Calculated properties

ZnPb$_3$Se$_2$Te$_2$ (space group Cmmm, no. 65) was studied in MACE-MPA-0 (machine-learned potential), where its V/N equals 30.4 Å³/atom.
Within DD-PBE0, PbFBr (space group C2/m, no. 12) is found to have a calculated VBM–CBM gap of 4.62 eV.
Cs2CdSnTeSe3 (space group Cmm2) was studied in DFT (r2SCAN), where its average electron effective mass equals 0.86 m0.
Within hybrid DFT (HSE06), Na2NiPbO4 (space group P2/m) is found to have a max. atomic spin moment m$_s$ of 1.745 μ_B.
PdPtNi$_4$B$_2$ (palladium platinum nickel boride) (space group Amm2, no. 38) ((001) in-plane biaxial strain of -0.8%) was studied in r2SCAN+rVV10, where its V/N equals 10.2 Å³/atom.
Within DFT (LDA), KCN$_5$O$_2$ (space group Cc, no. 9) (remark: doubtful: it includes the strain energy of another functional's geometry) is found to have a formation energy per atom of -0.55 eV per atom.
Au5Zn3 (space group P4/mmm) (+1.5% biaxial strain in the (001) plane) was studied in r2SCAN+D4, where its DOS near E$_F$ (about ±0.2 eV) equals 0.225 states/eV per atom, its energy relative to the unstrained structure equals 2.155 meV atom⁻¹ and its average in-plane stress (tensile positive) equals 1.655 GPa.
Within hybrid DFT (HSE06), intermetallic La$_3$LuIn$_4$ (space group P4/mmm, no. 123) is found to have a DOS near E$_F$ (about ±0.2 eV) of 0.336 states/eV per atom.
intermetallic BaSrPt$_2$Ga$_3$ (space group Cm, no. 8) was studied in PET-OMat-S (machine-learned potential) (remark: without LO-TO splitting), where its ω$_{max}$(Γ) equals 200 cm⁻¹.
intermetallic Mg$_3$Pd$_4$In$_2$ (space group P$\bar{3}$m1, no. 164) was studied in DFT (r2SCAN), where its formation energy per atom equals -0.63 eV per atom.
CuNiSbS3 (space group P212121) (+0.5% biaxial strain in the (001) plane) was studied in DFT (r2SCAN), where its average electron effective mass equals 0.57 m0.
NaGeBiTe3 (space group P3m1) (+2% uniaxial strain along [0001], other dimensions held) was studied in rMGGAC, where its average electron effective mass equals 0.27 m0.
TiVN2 (space group R-3m) was studied in DFT-PBEsol, where its V/N equals 8.9 Å³/atom.
AgS (silver sulfide) (space group C2/c, no. 15) was studied in r2SCAN+rVV10, where its DOS near E$_F$ (about ±0.4 eV) equals 0.388 states/eV per atom.
Within DFT (r2SCAN), ZrCoGe (zirconium cobalt germanide) (space group P6$_3$/mmc, no. 194) is found to have a formation energy per atom of -0.55 eV per atom.
Within BLYP, intermetallic Y$_4$Ir$_3$Au (space group P4/mmm, no. 123) (uniaxial [100] strain of +3%, laterally clamped) is found to have a calculated VBM–CBM gap of 0.00 eV.
In the lab, IrSn (P63/mmc) shows a volume of 19.05 Å³/atom (diffraction). intermetallic IrSn (space group P2$_1$/c, no. 14) was studied in PET-OMat-S (machine-learned potential), where its V/N equals 18.1 Å³/atom.
Experiment gives MnSe2 (pyrite, Pa-3) an ordered moment of 5 μB (for Mn). Within LDA+SOC, MnSe2 (space group P-3m1) (spins up-up-down) is found to have a max. atomic spin moment m$_s$ of 2.579 μ_B, a maximum absolute m$_{orb}$ over all atomic sites of 0.036 μ_B and a ΔE vs. the calculation with initially parallel spins of 12.72 meV per Mn atom.
GaBPAs (space group R3m, no. 160) ((0001) in-plane biaxial strain of -1.2%) was studied in optB88-vdW, where its energy relative to the unstrained structure equals 3.530 meV atom⁻¹ and its average in-plane stress (tensile positive) equals -2.629 GPa.
Ni3AgCuGa3 (space group Pmm2) was studied in DFT (r2SCAN), where its V/N equals 13.0 Å³/atom.
Within hybrid DFT (HSE06), antiperovskite Na$_3$SeH is found to have a calculated smallest direct gap of 4.017 eV.
Within DFT (r2SCAN), CoB (space group P-6m2) (on the lattice of RuB) is found to have an average nearest-neighbor distance of 2.178 angstrom and a Co-site bond length averaged over the 6 nearest neighbours of 2.178 angstrom.
Hf$_2$Pt$_2$S$_3$Se$_5$ (space group P3m1, no. 156) was studied in HSE06+D3, where its cell length a equals 3.659 angstrom, its c equals 23.37 angstrom, its ρ equals 7.590 g/cm3, its average nearest-neighbor distance equals 2.516 angstrom, its min. S–1NN distance equals 2.413 angstrom and its maximum distance from S to its first-shell neighbors equals 2.529 angstrom.
InAlSe2 (space group I-42d) was studied in PET-OMAD-S (machine-learned potential), where its V/N equals 26.7 Å³/atom.